First-principles data

PbAs2Nb2O9 (No. 139) by MACE-MPA-0 (machine-learned potential) → volume 14 Å³/atom
NbPtSe2Te2 (P2/m) by rev-vdW-DF2 → volume 25 Å³/atom
NiPt2CoSi4 (No. 6) by DFT-PBEsol → volume 13 Å³/atom
NbInP2I2 (No. 10) by PBE+D3(BJ) → volume 26 Å³/atom
SnMgO2 (No. 74), -3.6% axial strain in the [010] direction by PET-OMAD-S+D3(BJ) (machine-learned potential) → volume 15 Å³/atom
ZrPb3O5 (No. 140), P = 3 GPa by DFT-PBEsol → volume 15 Å³/atom
AlIn2P2As (No. 156) by DFT-PBEsol → volume 25 Å³/atom
beta-GaSe, initial symmetry P63/mmc by r2SCAN+D3(BJ) → volume 25 Å³/atom [experimental value: volume = 24.24 Å³/atom (diffraction)]
PbGeF8 (No. 12) by PET-MAD-S 1.6+D3(BJ) (machine-learned potential) → volume 13 Å³/atom
W2MoO9 (Cmmm), +1.5% biaxial strain in the (001) plane by PET-OMat-S (machine-learned potential) → volume 16 Å³/atom
zinc-blende AlP (No. 216), +1.5% axial strain in the [001] direction by DFT-PBE → volume 21 Å³/atom
Zr3HfC4 (No. 221), +1% axial strain in the [111] direction by DFT-PBEsol → volume 13 Å³/atom
TiHfSr2O6 (No. 25) by SevenNet-l3i5 (machine-learned potential) → volume 13 Å³/atom
NaCl-type GaP by DFT-PBEsol → volume 16 Å³/atom [experimental value: GaP (F-43m): volume = 20.24 Å³/atom (diffraction)]
monoclinic Ga2O3 by MACE-MPA-0 (machine-learned potential) → volume 11 Å³/atom [experimental value: volume = 10.44 Å³/atom (273 K, diffraction)]
Li2HgSi2O6 (R-3) by DFT-PBE → volume 13 Å³/atom
rutile SnO2 (No. 136) by DFT (r2SCAN) → volume 12 Å³/atom [experimental value: volume = 11.91 Å³/atom (diffraction)]
MoTaN2 (No. 164), (10-10) biaxial strain, ε = -1.6% by PET-OMAD-S (machine-learned potential) → volume 10 Å³/atom
TaGe (No. 194) by DFT-PBE → volume 22 Å³/atom
Zn2HgTe3 (No. 156) by Stillinger-Weber (force field) → volume 30 Å³/atom
chalcopyrite CdSnAs2 (I-42d) by PBE+D3(BJ) → volume 28 Å³/atom
TiO2 (P6222), -1% biaxial strain in the (10-10) plane by GFN1-xTB (tight binding) → volume 17 Å³/atom [experimental value: unstrained TiO2 (P42/mnm): volume = 10.41 Å³/atom (diffraction)]
Hg4Se3S (No. 215) by DFT-PBEsol → volume 28 Å³/atom
GeTe (No. 194) by rev-vdW-DF2 → volume 27 Å³/atom [experimental value: GeTe (Fm-3m): volume = 26.81 Å³/atom (diffraction)]
ilmenite-type SnMnO3, (0001) biaxial strain, ε = +1.5% by MACE-MPA-0 (machine-learned potential) → volume 13 Å³/atom [experimental value: unstrained SnMnO3 (R-3): volume = 12.02 Å³/atom (diffraction)]
PtNbS4 (No. 10), P = 2 GPa by GFN1-xTB (tight binding) → volume 16 Å³/atom
Sb2Se2Te (No. 166) by vdW-DF → volume 33 Å³/atom [experimental value: Sb2Se2Te (R3m): volume = 28.79 Å³/atom (diffraction)]
NbTaN2 (No. 174) by DFT-PBE → volume 12 Å³/atom
Sn2GeSi7 (No. 8) by PET-OMat-S (machine-learned potential) → volume 23 Å³/atom
MgCdZn2O4 (P-42m) by DFT-PBE → volume 13 Å³/atom
NbO2 (No. 141) by DFT-PBE → volume 12 Å³/atom [experimental value: NbO2 (I41/a): volume = 11.69 Å³/atom (diffraction)]
L11 NiCu (R-3m) by EAM (force field) → volume 11 Å³/atom